| Compound | Functional | Mean atomic volume [Å^3/atom] | measured |
|---|---|---|---|
| sphalerite-type cadmium selenide | r²SCAN+D3(BJ) | 28.3 | CdSe (P63mc): volume = 28.05 Å³/atom (diffraction) |